Calculated properties

optB86b-vdW gives NbO6Pb2Zr (Fm-3m) (under uniaxial strain of +1.5% in the [110] direction) a density of states within about 0.2 eV of the Fermi energy of 0.391 states/eV per atom.
vdW-DF-cx predicts that CrO3V (R3c) has a V/N of 10 Å³/atom.
PET-OMat-S (machine-learned potential) gives FePdSi2Ti (I-4m2) a ΔEf of -0.5 eV/atom.
DFT-LDA gives wurtzite zinc sulfide (P6_3mc) a Hill-averaged shear modulus GH of 36.66 GPa, a VRH-averaged elastic modulus E of 96.36 GPa, a C11 of 137.8 GPa, a C12 of 65.82 GPa and a C13 of 51.84 GPa. Measurements on it find a shear modulus of 33.3 GPa (single crystal), a Young's modulus of 87.3 GPa (single crystal), a C11 of 131.2 GPa, a C12 of 66.3 GPa and a C13 of 50.9 GPa.
DFT-LDA predicts that TaMoS2Se2 (P3m1) (remark: doubtful: it includes the strain energy of another functional's geometry) has a ΔEf of -1.0 eV/atom.
DFT (PBEsol) predicts that SnSiGe2 (Pmm2) has a ΔEf of 0.2 eV/atom.
GW (G0W0@PBEsol) gives AlB3P4 (P-43m) (under uniaxial strain of +0.5% in the [111] direction) a calculated lowest direct band-gap energy E_dir of 1.498 eV.
DFT (PBE) predicts that Ga3LuO6 (Cm) (remark: doubtful) has a hole effective mass (harmonic mean over directions) of 1.505 m_0.
DFT (PBEsol) predicts that Al5InN6 (P2/m) has a V/N of 9 Å³/atom.
vdW-DF-cx gives CoPtNi (Imm2) (+1.5% uniaxial strain along [100]) a density of states within about 0.2 eV of the Fermi energy of 0.976 states/eV per atom, an average vF of 3.148 10⁵ m/s, an electron spin polarization in an energy window around EF of -62.31 % and a largest local spin magnetic moment μ_spin of 1.802 μ_B.
DFT (PBEsol) gives TlCuZrN2 (P-4m2) a ΔEf of -0.4 eV/atom.
DFT (r2SCAN) predicts that zincblende gallium arsenide (F-43m) has a Hill-averaged shear modulus GH of 47.02 GPa, a VRH-averaged elastic modulus E of 116.4 GPa, a C11 of 118.3 GPa, a C12 of 51.96 GPa and a C44 of 59.43 GPa. Experiment gives it a shear modulus of 46.6 GPa, a Young's modulus of 117 GPa, a C11 of 119 GPa (cubic, 298 K), a C12 of 53.2 GPa and a C44 of 59.9 GPa (zincblende, 300 K).